PET-OMat-S+D3(BJ) (machine-learned potential) run on CSe₂ [P4₂/mnm], relaxed from P41212 finished: energy per atom referenced to the P42/mnm structure = -5.27 meV per atom
r2SCAN run on Ba2Mg4GaSn3 [P-4m2], +0.5% uniaxial strain along [001] finished: mean transverse strain ε_trans = -0.160 %
r2SCAN run on CsLiAg₄Bi₂ [P3m1] finished: electronic density of states near the Fermi level (within about 0.2 eV) = 0.268 states/eV per atom
BEEF-vdW run on BeHgCuTe₃ [Imm2] finished: calculated bandgap energy = 0.00 eV
HSE06+D3 run on C₁₈H₄F₄N₄S₄ [P-1], under an applied pressure of 2 GPa finished: calculated bandgap energy = 1.78 eV
PBEsol run on In7GaP2As6 [Pmm2], +1% biaxial strain in the (001) plane finished: energy difference ΔE with respect to the unstrained lattice = 1.163 meV per atom, mean in-plane stress (negative in compression) = 0.692 GPa
GW (G₀W₀@r2SCAN) run on CdHgZn₄S₆ [P3m1] finished: calculated Eg^dir = 1.798 eV
vdW-DF run on LiCd₂InSe₄ [I-42m], -3% biaxial strain parallel to (001) finished: hole conductivity effective mass (directional harmonic mean) = 0.327 m₀
r2SCAN run on Pt₃O₄ [Pm-3n], -1.5% [001] uniaxial strain, lateral dimensions fixed finished: average nearest-neighbor distance = 1.971 Å, minimum first-shell coordination distance d_min of O = 1.971 Å, longest O bond length in the first coordination shell = 1.975 Å
r2SCAN run on ordered AlP₀.₅As₀.₅ [R3m], -0.8% biaxial strain parallel to (10-10) finished: calculated Eg^dir = 2.563 eV
HSE06+D3 run on C2N2S3 [Pnma], at 6 GPa finished: volume = 15.1 Å3/atom [observed: C2N2S3 (Pnma) at ambient pressure: volume 20.20 Å³/atom (diffraction)]
PBEsol run on IrCo₃Ni [Imm2], -2% biaxial strain parallel to (010) finished: electronic density of states near the Fermi level (within about 0.4 eV) = 1.316 states/eV per atom, maximum local spin moment = 1.601 μB, energy difference ΔE with respect to the unstrained lattice = 11.48 meV per atom, mean in-plane stress (negative in compression) = -8.353 GPa